First-principles data

crystal	symmetry	case	functional	remark	result	experimental value
Mn2CoSn	F-43m	(111)-plane biaxial strain: -2%	r²SCAN	-	a-axis length 6.159 Å; density ρ 8.182 g/cm^3; ⟨dNN⟩ 2.634 Å; minimum distance from Sn to its nearest neighbors 2.651 Å; maximum first-shell Sn–neighbour separation r_max 2.715 Å; strain component in the direction normal to (111) 1.784 %	unstrained Mn2CoSn (F-43m): a = 6.059 Å (polycrystal, powder XRD)
Sc6PdAuIn4	I4/mmm	-	PET-MAD-S 1.6 (machine-learned potential)	-	frequency of the lowest Γ-point optical mode (negative values denote imaginary frequencies) 33.09 cm^-1	-
PtAg3	Pm-3m	-1% uniaxial strain parallel to [001]	GGA-PBEsol	-	density of states within about 0.2 eV of the Fermi energy 0.342 states/eV per atom; mean magnitude of the group velocity on the Fermi surface 8.387 10⁵ m/s; elastic strain energy 0.358 meV per atom; applied uniaxial stress (σ > 0 for tension) -0.703 GPa	-
Ta3Mo2	I4/mmm	-	HSE	-	density of states within about 0.2 eV of the Fermi energy 0.765 states/eV per atom	-
Zn3Sn2SiP6	C2	-	PET-OMat-S (machine-learned potential)	-	volume 21.8 A^3/atom	-
CaPtSiGe2	I4mm	-	PET-OMat-S (machine-learned potential)	-	elastic modulus C44 33.00 GPa; polycrystalline Poisson's ratio ν (Hill average) 0.360; aggregate compressional wave velocity VP 4.258 km/s; transverse elastic wave velocity in the polycrystal 1.993 km/s; elastic-constant Debye temperature TD 248.2 K	-
Rh3NiAl2	P4/mmm	-	PBEsol+DMFT	-	maximum long-time d-shell magnetic moment in the paramagnetic phase 0.664 μB; maximum instantaneous local moment of a d shell 1.167 μB; effective mass enhancement 1.941	-
MnWB4	Immm	-	MACE-MPA-0 (machine-learned potential)	doubtful: the cell and its end members may not have kept one structure	E_mix (ref. MnB2 and WB2, both P6/mmm) -23.11 meV per atom	-
KSeO2F	P21/m	-	r²SCAN	-	volume 18.3 A^3/atom	-
CdRh2Al	Fm-3m	constrained to the CdRh2In lattice	HSE	without LO-TO splitting	maximum zone-center phonon frequency (no LO-TO splitting) 196 cm^-1	-
Al2S2Te	I41md	-	r²SCAN	-	hole effective mass (harmonic mean over directions) 1.764 m_0; highest zone-center phonon frequency of the computed cell 478.7 cm^-1	-
ordered Sc0.5In0.5N	R-3m	-	GGA-PBEsol	-	incompressibility 196 GPa	-